DFT (LDA) gives trigonal ZnHgSeTe [#156] (remark: without LO-TO splitting) a top optical phonon of 199 cm-1. rev-vdW-DF2 gives AlBN2 [Pmma] (at 3 GPa) (remark: without LO-TO splitting) a top optical phonon of 1269 cm-1. DFT-PBEsol predicts that cuprite-type Ag2O (+0.8% biaxial strain in the (110) plane) (remark: without LO-TO splitting) has a top optical phonon of 569 cm-1. When unstrained Ag2O (Pn-3m) is measured, the highest zone-centre phonon is 540 cm⁻¹ (powder, 300 K, far-infrared absorption). PET-OMAD-S (machine-learned potential) gives Pb2SnSe3 [P-3m1] (at 2 GPa) (remark: without LO-TO splitting) a top optical phonon of 150 cm-1. PET-OMAD-S (machine-learned potential) gives cubic PbCsBr3 (remark: without LO-TO splitting) a top optical phonon of 97 cm-1. DFT-PBE gives orthorhombic ordered In0.75Al0.25N [#65] (remark: without LO-TO splitting) a top optical phonon of 580 cm-1. PET-MAD-S 1.6 (machine-learned potential) predicts that zinc-blende TaC (+6.75% shear strain between [001] and [110]) (remark: without LO-TO splitting) has a top optical phonon of 649 cm-1. DFT-PBE gives tetragonal CeOCl [#129] (remark: without LO-TO splitting) a top optical phonon of 402 cm-1. DFT-PBEsol gives cubic YAgCs2Cl6 [#225] (remark: without LO-TO splitting) a top optical phonon of 294 cm-1. DFT-PBE predicts that rhombohedral ordered Ge0.9Si0.1 [#160] (remark: without LO-TO splitting) has a top optical phonon of 375 cm-1. DFT-PBEsol predicts that trigonal InBPAs [#156] (remark: without LO-TO splitting) has a top optical phonon of 691 cm-1. MACE-MPA-0 (machine-learned potential) predicts that cubic GaCuPt [#216] (remark: without LO-TO splitting) has a top optical phonon of 209 cm-1. DFT-PBE gives fluorite-type Sn2Pt [#225] (remark: without LO-TO splitting) a top optical phonon of 132 cm-1. EAM (force field) predicts that hexagonal close-packed Re (+1.6% uniaxial strain along [1-100], other dimensions held) (remark: without LO-TO splitting) has a top optical phonon of 246 cm-1. r2SCAN+rVV10 gives hexagonal BAs [#194] (-3% biaxial strain in the (0001) plane) (remark: without LO-TO splitting) a top optical phonon of 941 cm-1. Measurements on unstrained BAs (zinc blende, F-43m) find a highest zone-centre phonon of 698 cm⁻¹ (single crystal, 294 K, Raman spectroscopy). DFT-r2SCAN gives Ni3Sn [Fm-3m] (remark: without LO-TO splitting) a top optical phonon of 239 cm-1.